Simulation summary

| Crystal | Symmetry | System | Theory | Result | measured |
|---|---|---|---|---|---|
| TlTaW2Se6 | P-62m | - | r2SCAN+rVV10 | D_calc 8.25 g/cm³; ΔE vs. competing phases 5 meV per atom; cohesion energy 5.05 eV atom⁻¹ | - |
| orthorhombic LiSiB6 | Cmce, orthorhombic | - | r2SCAN+rVV10 | D_calc 2.36 g/cm³; ΔE vs. competing phases -67 meV per atom; cohesion energy 5.75 eV atom⁻¹ | - |
| NbZn2 | P63/mmc | (21-30) surface | r²SCAN | work function Φ 4.25 eV | - |
| cubic Lu3YO6 | Ia-3, cubic | - | G₀W₀@r2SCAN | offset of the lowest direct bandgap above the fundamental bandgap in one-shot GW before excitonic corrections 0.01 eV | - |
| rhombohedral VO(BO3) | R3m, rhombohedral | - | r2SCAN+U | ΔH_f -2.36 eV atom⁻¹ | - |
| tetragonal copper aluminium ditelluride | I-42d, tetragonal | - | a model fitted to full electron-phonon transport (PBEsol, on bands fitted to HSE06's, with spin-orbit coupling) | optimal orientation-averaged p-type S²σ from a model fitted to full e-ph matrix elements 22 μW/(cm K²) | - |
| Bi2CdTe4 | R-3m | - | r2SCAN, of the electrons alone, at long wavelengths | birefringence 0.531; refractive index n 4.485 | - |
| hexagonal Zr2TiO3 | P-6, hexagonal | - | r²SCAN | net magnetization 0.00 μB/atom | - |
| monoclinic TlSbSe2 | P21/c, monoclinic | temperature: 300 | r2SCAN+rVV10 | phonon thermal conductivity along the c axis at 300 K from r2SCAN Boltzmann transport calculations 0.41 W/(m·K) | - |
| orthorhombic CuAlTeSe | I212121, orthorhombic | carriers: electrons | a model fitted to full electron-phonon transport (PBEsol, on bands fitted to HSE06's, with spin-orbit coupling) | n-type PF_max (averaged over directions, model fitted to full electron-phonon matrix elements) 13 μW/(cm K²) | - |
| Ta2O5 | C2 | - | r2SCANh | volume per atom 11.1 Å³ per atom | Ta2O5 (Pmmm): volume 12.73 Å³/atom (diffraction) |
| tetragonal Cd2AsBr | I-42d, tetragonal | - | HSE06 | calculated smallest direct gap 1.46 eV | - |
| tetragonal LaIr2Si2 (103) surface | I4/mmm, tetragonal | - | r²SCAN | surface energy σ 1.56 J m⁻² | - |
| tetragonal Fe2MnGa | P4/mmm, tetragonal | - | r²SCAN | D_calc 7.78 g/cm³; ΔE vs. competing phases 30 meV per atom; cohesion energy 3.96 eV atom⁻¹; DOS at the Fermi level 0.57 per eV per atom | - |
| tetragonal Na2YSbO (101) surface | P4/mmm, tetragonal | - | r²SCAN | surface energy σ 0.88 J m⁻² | - |
| orthorhombic ZnMn2O3 | Imm2, orthorhombic | - | r2SCAN+U | maximum atomic magnetic moment μ_max 3.99 Bohr magnetons; magnetic polarization J 0.00 T; E(lowest non-FM order) − E(FM) -125 meV per magnetic atom | - |
| cubic PdSbAs | P213, cubic | - | r²SCAN | D_calc 8.13 g/cm³; ΔE vs. competing phases 11 meV per atom; cohesion energy 3.51 eV atom⁻¹; DOS at the Fermi level 0.25 per eV per atom | - |
| LaOSe | I41/acd | (112) surface | r²SCAN | surface energy σ 0.71 J m⁻² | - |
| TaCr2 | Fd-3m | - | r2SCAN+rVV10 | ΔH_f 0.04 eV atom⁻¹ | formation enthalpy -27 kJ/mol (at 298 K, from earlier thermochemical measurements) |
| Sb4Se5S | R-3m | - | HSE06 | calculated energy band gap 0.29 eV | - |
| tetragonal ScHf | P4/nmm, tetragonal | - | r2SCAN+D4 | maximum plasma frequency over all directions 3.25 eV; resistivity scaling figure of merit ρ_0 × λ 17.6 10⁻¹⁶ Ω m²; (ρλ)_min (best transport axis) 13.4 10⁻¹⁶ Ω m²; (ρλ)_max (worst axis) 47.3 10⁻¹⁶ Ω m² | - |
| tetragonal In2TeS4 | I4/m, tetragonal | - | r2SCAN+rVV10 | conduction-band density of states effective mass 0.79 m_e; hole density-of-states effective mass 6.48 m_e; smallest splitting between the lowest and next conduction bands near the conduction band minimum 0.93 eV; electron effective mass in the lightest direction 0.31 m_e; largest principal value of the conduction-band effective mass tensor 0.33 m_e; energy separation between the CBM and the opposite-spin conduction band edge 0.00 eV | - |
| trigonal GeSi5 | P-3m1, trigonal | - | DD-RSH-CAM with spin-orbit coupling | calculated energy band gap 0.93 eV | - |
| CsNa2As4 | P4/mmm | - | r²SCAN | ΔH_f -0.25 eV atom⁻¹ | - |